First-principles data

Crystal, Symmetry, Case, Theory, Average volume per atom [Å³/atom], lab value
CdCl2-type nickel(II) chloride, -, -, DFT-LDA, 17.1, volume 20.31 Å³/atom (diffraction)
Ge2As2Te5, "P-3m1, No. 164", (0001)-plane biaxial strain: -2%, rev-vdW-DF2, 27.1, -
Hf3Nb3C4, P3m1, -, r²SCAN, 14.1, -
ditantalum nitride, "P-3m1, No. 164", [0001] axis strained uniaxially by -1.2%, GGA-PBEsol, 13.2, -
PbCdS2O6, Pm, +3% uniaxial strain along [001], PET-OMAD-S (machine-learned potential), 13.6, -
Fe7Sn4, P-6m2, -, GGA-PBE, 15.6, -
CdHgSeTe, "R3m, No. 160", -, Stillinger-Weber (force field), 30.9, -
copper(I) telluride, "Fm-3m, No. 225", -, PET-OMat-S (machine-learned potential), 19.4, -